Computed values

Cd2Pb3Te5(1 0 0) (space group C2/m), 19.2 Å thick film by PBEsol → average distance from each atom to its closest neighbor 2.955 angstrom, vertical distance between the film's topmost and bottommost nuclei 18.30 angstrom, shortest nearest-neighbor distance 2.731 angstrom
GeSi3C3Sn (space group P3m1) by PBEsol → density of electronic states g(E) within roughly 0.2 eV on either side of the Fermi level 0.153 states/eV per atom
lead oxalate (space group P-1), free-standing 2D crystal, layer number N = 1 by rev-vdW-DF2 → ionization potential (IP) 6.08 eV
In4AlP5 (space group Cm), Cd substituting for In (site 2 of 4), 1 in 12 by PBE (remark: doubtful: it includes the strain energy of another functional's geometry) → substitution energy E_sub 0.91 eV
zinc-blende cadmium sulfide (space group F-43m) by PBE+D4 → electron band mass 0.12 m_0 [expt.: CdS (wurtzite, P63mc): electron mass = 0.204 m_e (300 K)]
AlBN2 (space group R3m), neutral missing N atom (v(N)) (next to 1 Al and 3 B), 28 atoms per supercell by TPSS (remark: doubtful: the moment doesn't fit the electron count, so bands are partly filled on this k-mesh) → total spin magnetic moment of the cell 0.531 Bohr magnetons, maximum atom-resolved spin moment 0.050 Bohr magnetons
AlInO3 (space group R3m), neutral Al antisite on the In site (Al(In)), 35 atoms per supercell by r²SCAN → theoretical largest eigenvalue gap in the neighborhood of the Fermi level 2.620 eV, theoretical gap between the highest occupied and lowest unoccupied levels 2.620 eV
AlGa2P2As(11-20) (space group P3m1), 7.8 Å thick film by HSE06@PBE → electron affinity 3.94 eV
NiCoFe2(1 1 0) (space group P4/mmm), 8.1 Å thick film by BLYP (remark: doubtful: the cells may differ in a second way, such as a distortion that only some of them made, so their differences needn't come from the stated change) → density of electronic states g(E) within roughly 0.2 eV on either side of the Fermi level 0.815 states/eV per atom, near-EF spin polarization -59.53 %, maximum atom-resolved spin moment 2.910 Bohr magnetons
gallium-I(0 1 0), 11.6 Å thick film by PBE → WF 4.36 eV [expt.: Ga (orthorhombic, Cmce): work function = 4.2 eV]
PbSiGe10 (space group P1) by HSEsol (remark: doubtful: it includes the strain energy of another functional's geometry) → ΔE_mix vs. P21 PbGe5 and P21 SiGe5 15.72 meV atom⁻¹
AlB2P3(1 1 0) (space group Cmc2_1), 10.3 Å thick film by PBE → ionization potential (IP) 5.15 eV
calcium zirconate (space group I4/mcm) by rigid-ion Morse (force field) → volume 13.4 Å^3/atom [expt.: CaZrO3 (Pm-3m): volume = 12.99 Å³/atom (diffraction)]
In2Ga3AlN6 (space group P3m1), neutral N vacancy (site 3 of 6), 48-atom cell by HSE06 (remark: doubtful) → theoretical largest eigenvalue gap in the neighborhood of the Fermi level 1.284 eV, total spin magnetic moment of the cell 0.500 Bohr magnetons, maximum atom-resolved spin moment 0.021 Bohr magnetons
hcp titanium(0001), 4.6 Å thick film by WC (remark: doubtful: it includes the strain energy of another functional's geometry) → surface energy γ 2.03 J m⁻² [expt.: Ti (P63/mmc): mean surface energy = 1.7 J/m²]
Bi2MnCa (space group P4/nmm) by PBE (remark: not the ground state) → density of electronic states g(E) within roughly 0.2 eV on either side of the Fermi level 0.680 states/eV per atom, near-EF spin polarization -18.99 %, maximum atom-resolved spin moment 3.696 Bohr magnetons [expt.: ordered moment = 3.73 μB (for Mn, 10 K, neutron powder diffraction)]
Al4C3 (space group C2/m), neutral Al vacancy (site 2 of 2), under +1.2% of biaxial strain in the (11-20) plane, 28-atom cell by PBE → theoretical largest eigenvalue gap in the neighborhood of the Fermi level 1.691 eV, theoretical gap between the highest occupied and lowest unoccupied levels 0.000 eV [expt.: undoped Al4C3 (R-3m): band gap = 2.3 eV (single crystal, optical absorption)]
CuPt-type Ga2AsSb, Ge-for-As substitution (Ge(As)), 1-in-7 replacement by PBE (remark: doubtful: it includes the strain energy of another functional's geometry) → substitution energy E_sub 0.75 eV
TiMoCu2 (space group Pmn21) by PBE → volume 14.0 Å^3/atom
CuPt-ordered AlInP2(11-20), 4.0 Å thick film by HSE06@PBE → electron affinity 3.40 eV
ilmenite-type magnesium metastannate(0001), 4.7 Å thick film by PBEsol → theoretical lowest direct band-gap energy E_dir 3.283 eV
rhombohedral antimony triiodide (space group R-3), free-standing 2D crystal, 2-layer-thick film by HSE06@PBE → theoretical lowest direct band-gap energy E_dir 2.777 eV [expt.: bulk SbI3 (R-3): band gap = 2.3 eV]
Al2SeS (space group R3m), free-standing 2D crystal, 2-layer-thick film by r2SCAN+D3(BJ) → ionization potential (IP) 6.06 eV
Ca8SrBa(1 1 0) (space group P4/m), 12.4 Å thick film by PBEsol → density of electronic states g(E) within roughly 0.2 eV on either side of the Fermi level 1.343 states/eV per atom